Simulation summary

DFT-LDA predicts that CoPdSi2 in Pmc21 has an electronic density of states near the Fermi level (within about 0.2 eV) of 0.285 states/eV per atom.
DFT-LDA predicts that GaAlNAs in P3m1 has an electronic density of states near the Fermi level (within about 0.4 eV) of 0.115 states/eV per atom.
MACE-MPA-0 (machine-learned potential) predicts that InGaSb2 in P3m1 has a G_VRH of 20.87 GPa, a VRH-averaged elastic modulus E of 54.14 GPa, an elastic tensor component C11 of 77.83 GPa, an elastic tensor component C12 of 29.66 GPa, an elastic tensor component C13 of 24.99 GPa and an elastic tensor component C33 of 85.44 GPa.
PBE+D3(BJ) gives ordered MoS1.25Se0.75 in Pm (-1.6% biaxial strain in the (001) plane) a first-shell S bond distance (max.) of 2.396 Å and a strain along the (001) plane normal of 0.611 %.
DFT-LDA gives tetragonal WO3 in P4/nmm (-0.75% biaxial strain in the (001) plane) (remark: doubtful) a hole conductivity effective mass (directional harmonic mean) of 1.660 m0.
MACE-MPA-0 (machine-learned potential) predicts that chalcopyrite MgSnP2 (remark: without LO-TO splitting) has a highest phonon wavenumber at q = 0 (without LO–TO splitting) of 343 cm^-1.
r2SCAN meta-GGA gives Ag2PdSn in Pm (-1.5% biaxial strain in the (100) plane, other dimensions held) an average nearest-neighbour interatomic distance of 2.798 Å, a shortest Sn–neighbor distance in the first coordination shell of 2.772 Å and a first-shell Sn bond distance (max.) of 3.098 Å.
Experimentally, In0.5Ga0.5N (alloy, wurtzite, P63mc) has a band gap of 1.75 eV (film, 295 K, optical absorption). HSE06 hybrid DFT gives ordered In0.5Ga0.5N in P3m1 a calculated electronic band gap of 1.4 eV.
r2SCAN+SOC gives HfSn2 in P6222 (-1.2% biaxial strain in the (0001) plane) an electronic density of states near the Fermi level (within about 0.2 eV) of 0.383 states/eV per atom and an average in-plane normal stress (+ tensile, − compressive) of -3.026 GPa.
DFT (PBEsol) gives Cr2HF in P-4m2 (at 3 GPa) (remark: not the ground state) a calculated electronic band gap of 0.0 eV.
DFT (PBE) predicts that Cd3Ga2SiO8 in Cm has a hole conductivity effective mass (directional harmonic mean) of 3.543 m0.
DFT (PBE) predicts that Fe2AlO4 spinel in Fd-3m has an electronic density of states near the Fermi level (within about 0.4 eV) of 0.376 states/eV per atom and a maximum atom-resolved spin moment of 3.976 μB.